Calculated properties

When FeTaO4 (space group I-4m2, tetragonal) (-3.6% (001) biaxial strain, out-of-plane dimension fixed) is calculated with GGA-PBEsol, the net magnetic moment is 0.00 μB per atom. When Mg4RhNi (space group I422, tetragonal) is calculated with r²SCAN, the volume is 17.6 Å³ per atom. When In2AlN3 (space group P3m1, trigonal) is calculated with PBEsol on HSE06 bands+SOC, the electron mobility at 300 K (mean over directions) is 1845 cm²/(V s), the electron mobility at 300 K (in the basal plane) is 1793 cm²/(V s), the electron mobility at 300 K (along c) is 1948 cm²/(V s), the electron mobility at 300 K (along the stress) is 1948 cm²/(V s), the electron mobility at 300 K (across the stress, on average) is 1793 cm²/(V s) and the hole mobility at 300 K (mean over directions) is 58.76 cm²/(V s). We ran HSE on MnGa12 (space group Im-3, cubic) (remark: doubtful) and found that its volume is 17.8 Å³ per atom. We ran HSE on Rb2Zn2OSeS (space group Cm) and found that its density is 4.324 g/cm³, its mean distance to the nearest neighbour is 2.358 Å, its lattice constant a is 12.22 Å, its lattice constant b is 4.024 Å, its lattice constant c is 7.812 Å and its β of the conventional cell is 121.0 °. When YZrZn6 (space group P-6m2, hexagonal) is calculated with GGA-PBEsol, the density of states within about 0.2 eV of the Fermi level is 0.432 states/eV per atom, the elastic constant C11 is 93.67 GPa, the elastic constant C12 is 115.5 GPa, the elastic constant C13 is 69.03 GPa, the elastic constant C33 is 177.6 GPa and the elastic constant C44 is 47.52 GPa. When MoSiSb (space group I4mm) is calculated with GGA-PBEsol, the bulk modulus is 143 GPa. We ran r2SCAN+SOC on NbPt (space group P4/mmm, tetragonal) and found that its volume is 16.1 Å³ per atom. We ran HISS on ordered In0.5Ga0.5As0.25P0.5Sb0.25 (space group P2, monoclinic) and found that its calculated smallest direct gap is 0.970 eV. We ran PBEsol+DMFT on AgMn2GaSe4 (space group I-42m, tetragonal) (same cell size and shape as AgCd2GaSe4) and found that its largest lasting moment of a d shell in the paramagnet is 4.833 μB and its largest instantaneous moment of a d shell is 4.851 μB. We ran OFR2 on SnGe5 (space group P3m1, trigonal) (remark: doubtful: it includes the strain energy of another functional's geometry) and found that its formation energy is 0.04 eV per atom. We ran LDA on ordered SnS0.25Te0.75 (space group C2/m, monoclinic) (same cell size and shape as Pb4STe3) (remark: doubtful: the gap is so narrow that the bands may be crossed or inverted) and found that its calculated smallest direct gap is 0.105 eV. We ran r²SCAN on CuAu-ordered Ga0.5Al0.5N (space group P-4m2, tetragonal) and found that its lowest optical phonon at the zone centre (negative if imaginary) is 258.7 cm⁻¹, its lattice thermal conductivity across the c axis at 300 K is 161.5 W/(m K) and its mean lattice thermal conductivity at 300 K with a single isotope of each element is 157.6 W/(m K). We ran GGA-PBEsol on Ni5Ag (space group Cmmm, orthorhombic) and found that its lowest optical phonon at the zone centre (negative if imaginary) is 139.5 cm⁻¹. We ran r²SCAN on rhombohedral BaBiO3 (biaxial ε∥ = +2.25%, (11-20) plane) and found that its lattice constant c is 15.30 Å, its density is 7.756 g/cm³ and its mean distance to the nearest neighbour is 2.277 Å. Experiment gives unstrained BaBiO3 (R-3) a = 6.173, c = 15.015 Å (diffraction). Experiment gives unstrained BaBiO3 (orthorhombic) a density of 7.88 g/cm³. We ran LDA on YAsO3 (space group R3m) and found that its formation energy is -2.66 eV per atom. We ran SevenNet-0 (machine-learned potential) on KMgCuS2 (space group P2/c) and found that its lowest optical phonon at the zone centre (negative if imaginary) is 21.50 cm⁻¹. We ran GGA-PBEsol on GaAl4As3P2 (space group R3m) (remark: without LO-TO splitting) and found that its highest zone-center phonon frequency is 446 cm⁻¹. We ran PET-OMAD-S (machine-learned potential) on ordered Ga0.625Al0.375Sb0.875As0.125 (space group Pm, monoclinic) and found that its shear modulus (Hill average) is 28.44 GPa, its Young's modulus (Hill average) is 71.93 GPa, its highest zone-centre vibration of the computed cell is 328.8 cm⁻¹, its energy of mixing from Ga5Al3Sb8 and Ga5Al3As8 in the Amm2 structure is 14.68 meV/atom, its Poisson's ratio (Hill average) is 0.265 and its Vickers hardness (empirical estimate) is 4.294 GPa. We ran r2SCAN+D3(BJ) on NaRbK2OI2 (space group I4mm, tetragonal) (remark: doubtful) and found that its hole mass (harmonic mean over directions) is 1.693 m_e. We ran r2SCAN+rVV10 on TiNbMoZn (space group P4mm, tetragonal) and found that its formation energy is -0.16 eV per atom. We ran MS0 on ordered AlAs0.4Sb0.6 (space group I-4m2, tetragonal) and found that its mean electron effective mass is 0.21 electron masses. We ran r²SCAN on ordered Cs1.5Rb0.5SbF5 (space group Amm2, orthorhombic) and found that its highest zone-centre vibration of the computed cell is 530.5 cm⁻¹ and its energy of mixing from Rb2SbF5 and Cs2SbF5 in the Cmcm structure is 2.062 meV/atom. When galena (PbS) (-0.5% axial strain in the [110] direction) is calculated with HSE, the volume is 26.5 Å³ per atom. As measured, unstrained PbS (Fm-3m) has a volume of 26.06 Å³/atom (250 K, diffraction).